Benchmark for malayaite (CaSnSiO5)

### Density
| source | value | notes |
|---|---|---|
| HSE06 | 4.51 g/cm³ | calculated |
| r²SCAN | 4.52 g/cm³ | calculated |
| r2SCAN+rVV10 | 4.57 g/cm³ | calculated |
| r2SCANh | 4.55 g/cm³ | calculated |
| PBEsol | 4.509 g/cm³ | calculated |
| PBE | 4.37 g/cm³ | calculated |
| measured | 4.3 g/cm³ | malayaite |

### Static dielectric constant
| source | value | notes |
|---|---|---|
| HSE06 | 16.5 | calculated |
| PBE | 20 | calculated |
| BLYP | 18.8 | calculated |
| r2SCAN+D4 | 18.9 | calculated |
| PBE+D3 | 22.4 | calculated |
| HSE06+D3 | 18.4 | calculated |
| r2SCANh | 17.1 | calculated |
| HSEsol | 19.3 | calculated |
| r2SCAN0 | 16 | calculated |
| PBE0 | 16.6 | calculated |
| B3LYP | 16.1 | calculated |
| r2SCAN+rVV10 | 19.2 | calculated |
| r²SCAN | 18.2 | calculated |
| revPBE | 18.1 | calculated |
| measured | 11.4 | polycrystal, microwave dielectric measurement |

### Volume
| source | value | notes |
|---|---|---|
| B3LYP | 12.61 Å³/atom | calculated |
| PBE | 12.69 Å³/atom | calculated |
| PBEsol | 12.25 Å³/atom | calculated |
| vdW-DF3-opt2 | 12.31 Å³/atom | calculated |
| HSE06 | 12.29 Å³/atom | calculated |
| r²SCAN | 12.25 Å³/atom | calculated |
| RPBE | 13.11 Å³/atom | calculated |
| PBE+D3 | 12.37 Å³/atom | calculated |
| PBE0 | 12.28 Å³/atom | calculated |
| vdW-DF2 | 13.07 Å³/atom | calculated |
| BLYP | 13.05 Å³/atom | calculated |
| LDA | 11.8 Å³/atom | calculated |
| revPBE+D3 | 12.35 Å³/atom | calculated |
| rigid-ion Morse (force field) | 12.5 Å³/atom | calculated |
| measured | 12.17 Å³/atom | diffraction |
| measured | 12.13 Å³/atom | 300 K, diffraction |
| measured | 12.16 Å³/atom | diffraction |